Computed values

We ran HSE06 on cubic SnO2 (Pa-3) (temperature: 300) and found that its component of the lattice thermal conductivity tensor along c at 300 K (DFT-HSE06, BTE) is 20.83 W m⁻¹ K⁻¹ and its HSE06 isotope effect P = κ_pure/κ_nat − 1 on the lattice thermal conductivity at 300 K is 3.5 %. When SnO2 (P42/mnm) is measured, the thermal conductivity is 98 W/(m K) (along c, 300 K).